Calculated properties

When ZnP2 (P41212) is measured, the volume is 19.99 Å³/atom (diffraction). According to BEEF-vdW, orthorhombic ZnP2 (zinc diphosphide) [Pna2_1] has an atomic volume of 20.4 A^3/atom.